With SevenNet-0 (machine-learned potential), we obtain for NbMoSiC (space group #187) (remark: without LO-TO splitting) a maximum zone-center phonon frequency (no LO-TO splitting) of 526 cm⁻¹.

Calculations on CaGaSiH (space group P3m1) (+3% biaxial strain in the (0001) plane, other dimensions held) with MACE-MPA-0 (machine-learned potential) (remark: without LO-TO splitting) yield a maximum zone-center phonon frequency (no LO-TO splitting) of 1148 cm⁻¹.

With DFT (LDA), we obtain for B3 aluminum phosphide (remark: without LO-TO splitting) a maximum zone-center phonon frequency (no LO-TO splitting) of 444 cm⁻¹. As measured, it has a zone-centre TO phonon of 54.62 meV (zincblende, 300 K).

With DFT-PBEsol, we obtain for WMoN₂ (space group #25) (remark: without LO-TO splitting) a maximum zone-center phonon frequency (no LO-TO splitting) of 585 cm⁻¹.

With DFT-r2SCAN, we obtain for hexagonal close-packed rhenium (remark: without LO-TO splitting) a maximum zone-center phonon frequency (no LO-TO splitting) of 117 cm⁻¹.

With SevenNet-0 (machine-learned potential), we obtain for NbMoHfC (space group #187) (remark: without LO-TO splitting) a maximum zone-center phonon frequency (no LO-TO splitting) of 478 cm⁻¹.

Calculations on Pb₂NH (space group #166) with vdW-DF2 (remark: without LO-TO splitting) yield a maximum zone-center phonon frequency (no LO-TO splitting) of 397 cm⁻¹.

With DFT-PBEsol, we obtain for Al₂AsSb (space group #115) (at 3 GPa) (remark: without LO-TO splitting) a maximum zone-center phonon frequency (no LO-TO splitting) of 370 cm⁻¹.

Calculations on Ta₂WCN₂ (space group #156) with DFT-r2SCAN (remark: without LO-TO splitting) yield a maximum zone-center phonon frequency (no LO-TO splitting) of 722 cm⁻¹.

With PET-OMAD-S (machine-learned potential), we obtain for LiMg (space group P-6m2) (remark: without LO-TO splitting) a maximum zone-center phonon frequency (no LO-TO splitting) of 312 cm⁻¹.

With DFT-PBEsol, we obtain for WTiC (space group #65) (remark: without LO-TO splitting) a maximum zone-center phonon frequency (no LO-TO splitting) of 816 cm⁻¹.

With PET-OMAD-S (machine-learned potential), we obtain for wurtzite zinc selenide (remark: without LO-TO splitting) a maximum zone-center phonon frequency (no LO-TO splitting) of 213 cm⁻¹. Measurements on ZnSe (zinc blende, F-43m) find a highest zone-centre phonon of 205 cm⁻¹ (powder, 300 K, Raman scattering).